Calculations on tetragonal germanium dioxide (100)/monoclinic zirconia(110) with r2SCAN+rVV10 with HSE06 band edges yield a valence band offset of GeO2 with respect to ZrO2 of -0.735 eV and a conduction band offset of GeO2 with respect to ZrO2 of -2.19 eV. Calculations on hexagonal aluminum nitride (11-20)/orthorhombic Ge2ON2(110) with r2SCAN+rVV10 with HSE06 band edges yield a valence band offset of AlN with respect to Ge2ON2 of 0.801 eV and a conduction band offset of AlN with respect to Ge2ON2 of 1.99 eV. Calculations on orthorhombic disilicon dinitride oxide (010)/hexagonal lithium niobite (0001) with r2SCAN+rVV10 with HSE06 band edges yield a valence band offset of Si2N2O with respect to LiNbO2 of -3.66 eV and a conduction band offset of Si2N2O with respect to LiNbO2 of 0.634 eV. Calculations on tetragonal molybdenum disilicide (101)/rhombohedral boron suboxide (10-11) with r2SCAN+rVV10 with HSE06 band edges (remark: this method failed a lab check: a barrier's change between two metals on one substrate) yield an electron injection barrier of 1.64 eV and a hole injection barrier of 1.16 eV. As measured, CaRh2O4 (Pnma) has a volume of 10.48 Å³/atom (diffraction). Calculations on CaRh2O4 [Pnma] with r2SCAN yield a cell volume per atom of 11 Å3/atom. Calculations on hexagonal BaAg5(0001)/tetragonal AgYTe2(001) with r2SCAN+rVV10 with HSE06 band edges (remark: this method failed a lab check: a barrier's change between two metals on one substrate) yield an electron injection barrier of 0.411 eV and a hole injection barrier of 1.03 eV. With r2SCAN+rVV10, we obtain for a film of cubic BaMoO3(110) on orthorhombic strontium hafnate (001), fit 3 (remark: this method failed a lab check: work of separation) a separation work of 3.19 J/m^2. With r2SCAN+rVV10 with HSE06 band edges, we obtain for P-3m1 MgCl2(0001) on Pnma PbBr2(100), fit 2 a valence band offset of MgCl2 with respect to PbBr2 of -1.02 eV and a conduction band offset of MgCl2 with respect to PbBr2 of 2.47 eV. With r2SCAN+rVV10 with HSE06 band edges, we obtain for cubic potassium chloride (110)/rhombohedral strontium nitride iodide (10-14) a valence band offset of KCl with respect to Sr2NI of -3.84 eV and a conduction band offset of KCl with respect to Sr2NI of -0.0441 eV. Calculations on the In0.1875Ga0.8125N/Al0.875Ga0.125N heterojunction (substrate: Al0.1875Ga0.8125N(10−10)) with HSE06 + SOC yield a conduction band offset of Al0.875Ga0.125N with respect to In0.1875Ga0.8125N of 1.46 eV, a computed energy gap of In0.1875Ga0.8125N of 2.55 eV and a computed energy gap of Al0.875Ga0.125N of 4.88 eV. Calculations on a film of cubic lanthanum monotelluride (100) on cubic sodium fluoride (100) with r2SCAN+rVV10 (remark: this method failed a lab check: work of separation) yield a separation work of 0.483 J/m^2. With r2SCAN+rVV10, we obtain for Fm-3m TiC(100) on Pm-3m LaPb3(100) a separation work of 1.61 J/m^2, a shortest nearest-neighbor distance across the interface of 2.55 angstrom and a contact potential difference of 1.38 eV. Calculations on the molybdenum trioxide/tellurium dioxide vdW heterojunction with HSE06 with r2SCAN's spin-orbit shift (remark: unreliable, as it has next to no gap) yield a computed energy gap of TeO2 of 3.67 eV and a computed energy gap of MoO3 of 3.04 eV. In experiments on CrB (Cmcm), the density is 6.05 g/cm³ (orthorhombic (ξ), pycnometry). With r2SCAN, we obtain for CrB [Cmcm] a crystal density of 6.31 g/cm3, an energy relative to the most stable decomposition products of 7 meV per atom, a cohesive energy of 5.26 eV atom⁻¹ and a DOS at the Fermi level of 0.53 per eV per atom. Calculations on P6/mmm SrAg5(0001) on Fm-3m Ca(111) with r2SCAN+rVV10 yield a separation work of 1.67 J/m^2, a shortest nearest-neighbor distance across the interface of 2.86 angstrom and a contact potential difference of 1.04 eV. Calculations on C2/m TaAs2(10-1) on P63mc CuI(10-10) with r2SCAN+rVV10 (remark: this method failed a lab check: work of separation) yield a separation work of 0.625 J/m^2.